Formula, Symmetry, System, Method, Remark, Calculated smallest direct gap [eV], observed
InGaSeTe, #160, +1.5% biaxial strain parallel to (0001), PBEsol+D3(BJ), doubtful: the gap is so narrow that the bands may be crossed or inverted, 0.050, -
4H-SiC, P63mc, -1.6% biaxial strain in the (0001) plane, GW (G₀W₀@PBE), -, 4.225, "unstrained SiC (3C, F-43m): smallest direct gap 6.0 eV (298 K)"
LaLuAl2O6, P4/mmm, -, DFT (PBEsol), -, 3.591, -
SnGeO4, P2/c, -, HSE06@PBE, -, 2.877, -
cubic perovskite strontium hafnate, -, -, PW91, -, 4.183, "SrHfO3 (Pnma): band gap 6.1 eV (film, spectroscopic ellipsometry)"
Li2AuCl3, P-3m1, -, DFT (PBEsol), -, 1.855, -
titanium dioxide (TiO₂), #136, using the GeO₂ cell parameters, GW (G₀W₀@PBEsol), -, 3.463, "unstrained TiO2 (rutile, P42/mnm): smallest direct gap 3.2 eV"
Ga₃Al₃As₂Sb₄, #8, -2.4% biaxial strain parallel to (100), PW91, -, 0.189, -
Ga3AlAs4, P3m1, -, WC, -, 0.533, "Ga0.75Al0.25As (alloy, F-43m): band gap 1.81 eV (film, 300 K, direct, reflectivity)"
potassium niobate (KNbO₃), #221, -1.5% biaxial strain parallel to (110), HSE06@PBE, -, 3.945, -
Ge2SSe3, -, "sheet, on the lattice of Sn2SSe3", HSEsol, -, 0.839, -
GeSiO4, Cmmm, -, DFT (LDA), doubtful, 3.346, -
Pd₂TeSeS₂, #7, under uniaxial strain of +3.6% in the [001] direction, hybrid DFT (HSE06), -, 1.832, -
W₂MoO₉, #65, -, DFT (LDA), -, 1.001, -
indium(I) chloride (InCl), -, ultrathin sheet, HSE06@PBE, -, 3.536, -
AlB₂N₃, #38, -, SCAN, -, 3.116, -
ordered W₀.₅Mo₀.₅Te₂, -, ultrathin sheet, HSE03, -, 1.503, -
Y₃AlN₄, #65, -, HSE06@PBE, -, 1.555, -
ordered Si₀.₁₂₅Ge₀.₈₇₅, #8, +2% biaxial strain parallel to (010), r2SCAN+rVV10, doubtful: the gap is so narrow that the bands may be crossed or inverted, 0.066, -
ordered AlP₀.₃₇₅As₀.₆₂₅, #8, "Cm ordering, 54% unlike pairs", DFT (r2SCAN), -, 1.887, -
LiBiO3, R-3, -, revPBE, -, 0.915, LiBiO3 (Pccn): optical gap 1.8 eV (diffuse reflectance)
cubic sodium selenoantimonate, -, -, DFT (PBE), -, 0.949, -
CsAlMo2O8, P-3m1, -, DFT (PBE), -, 3.968, -
BaSrZrSnO6, F-43m, "+3% uniaxial strain along [001], other dimensions held", HSE06@PBE, -, 5.793, -